{"formula": "8H-ZnS", "sg": "P63mc", "case": "started as P63mc", "xc": "hybrid DFT (HSE06)", "calculated band gap Eg [eV]": 3.31, "measured": "band gap = 3.83 eV (8H)"}
{"formula": "layered CrLiO2", "sg": "No. 166", "case": "FM spin arrangement", "xc": "PBE0", "calculated band gap Eg [eV]": 4.88}
{"formula": "AlGeLiO6Si", "sg": "No. 3", "case": "+1% equibiaxial strain in (010), other strain components zero", "xc": "DFT-PBEsol", "calculated band gap Eg [eV]": 4.18}
{"formula": "Na2PtS2", "sg": "No. 71", "case": "uniaxial [010] strain of -0.8%", "xc": "hybrid DFT (HSE06)", "calculated band gap Eg [eV]": 1.82}
{"formula": "C13H11Br2N2Sb", "sg": "No. 8", "case": "biaxial ε∥ = +1.6%, (001) plane", "xc": "evGW@r2SCAN", "calculated band gap Eg [eV]": 4.90}
{"formula": "SrSn3Ti4O12", "sg": "Amm2", "case": "-1% uniaxial strain along [010]", "xc": "DFT-PBEsol", "calculated band gap Eg [eV]": 1.20}
{"formula": "2H-NiO3Sr", "xc": "r2SCAN+SOC", "calculated band gap Eg [eV]": 1.67}
{"formula": "CTe2", "sg": "No. 64", "xc": "HISS", "calculated band gap Eg [eV]": 1.54}
{"formula": "La4MgSr", "sg": "No. 123", "xc": "DFT-PBEsol", "calculated band gap Eg [eV]": 0.00}
{"formula": "Ir5Ni3", "sg": "No. 119", "case": "biaxial ε∥ = -2.4%, (001) plane", "xc": "hybrid DFT (HSE06)", "calculated band gap Eg [eV]": 0.00}
{"formula": "Br2Cl4STl2", "sg": "No. 139", "case": "constrained to the Tl2SeCl4Br2 lattice", "xc": "hybrid DFT (HSE06)", "calculated band gap Eg [eV]": 2.61}
{"formula": "BaIO6Rh", "sg": "No. 149", "case": "under an applied pressure of 15 GPa", "xc": "DFT-PBEsol", "remark": "doubtful: two programs disagree under PBEsol", "calculated band gap Eg [eV]": 1.17}
{"formula": "Ga3Mn2", "sg": "No. 164", "case": "spin-unpolarized", "xc": "DFT-PBEsol", "calculated band gap Eg [eV]": 0.00}
{"formula": "Mo2ReS8W", "case": "2D sheet, uniaxially strained by +2% along a shortest lattice vector", "xc": "DFT (LDA)", "calculated band gap Eg [eV]": 0.00}
{"formula": "CoFe2Pd9", "sg": "No. 123", "case": "[001], [100] shear strain component = +6.75%", "xc": "DFT (r2SCAN)", "calculated band gap Eg [eV]": 0.00}
{"formula": "Cd2S3Sn2Te", "sg": "No. 99", "xc": "HLE17", "calculated band gap Eg [eV]": 0.00}
{"formula": "Al6AsN5", "sg": "No. 157", "xc": "LAK", "calculated band gap Eg [eV]": 3.78}
{"formula": "Mn2NbZr", "sg": "No. 141", "case": "AFM stacking of FM (001) layers", "xc": "DFT-PBEsol", "calculated band gap Eg [eV]": 0.00}
{"formula": "AgSe2Y", "sg": "No. 166", "xc": "PBE0", "calculated band gap Eg [eV]": 3.17}
{"formula": "Cs2I6RbTl3", "sg": "No. 12", "case": "biaxial ε∥ = -3.6%, (001) plane", "xc": "TASK", "calculated band gap Eg [eV]": 5.13}
{"formula": "Ir6MoNb", "sg": "No. 187", "xc": "DFT (LDA)", "calculated band gap Eg [eV]": 0.00}
{"formula": "Mg4S2SeTe", "sg": "No. 115", "xc": "DFT (LDA)", "calculated band gap Eg [eV]": 1.48}
{"formula": "15R-SiC", "sg": "R3m", "case": "+0.75% shear strain between [11-20] and [1-100]", "xc": "AK13", "calculated band gap Eg [eV]": 2.71, "measured": "unstrained SiC (15R, R3m): band gap = 3.05 eV (indirect, exciton gap)"}
{"formula": "B2 SSr", "case": "under an applied pressure of 4.5 GPa", "xc": "DFT (LDA)", "calculated band gap Eg [eV]": 1.40, "measured": "SSr (Fm-3m) at ambient pressure: band gap = 4.1 eV"}
{"formula": "GeMn3Te4", "sg": "No. 121", "xc": "PBEsol+DMFT", "remark": "not the ground state", "calculated band gap Eg [eV]": 1.33}
{"formula": "Sc4Co2NiZn", "sg": "R-3m", "case": "+3% uniaxial strain along [1-100]", "xc": "DFT-PBEsol", "calculated band gap Eg [eV]": 0.00}
{"formula": "Ba2FeNbO6", "sg": "No. 123", "case": "33% unlike-species pairs, P4/mmm ordering", "xc": "DFT (r2SCAN)", "calculated band gap Eg [eV]": 0.00}
{"formula": "In6S7", "sg": "P21/m", "case": "-1.6% uniaxial strain along [010]", "xc": "hybrid DFT (HSE06)", "calculated band gap Eg [eV]": 0.84, "measured": "unstrained In6S7 (P21/m): band gap = 0.93 eV (optical band-edge spectroscopy)"}
{"formula": "Cd3InPd18Ta2", "sg": "No. 107", "xc": "hybrid DFT (HSE06)", "calculated band gap Eg [eV]": 0.00}
{"formula": "In3Ni5", "sg": "No. 65", "xc": "AM05", "calculated band gap Eg [eV]": 0.00}
{"formula": "Zr4Cu3Ni5Sn4", "sg": "P-43m", "xc": "optB88-vdW", "calculated band gap Eg [eV]": 0.00}
{"formula": "LiH3N3C3Se3Cl", "sg": "No. 160", "xc": "hybrid DFT (HSE06)", "calculated band gap Eg [eV]": 2.08}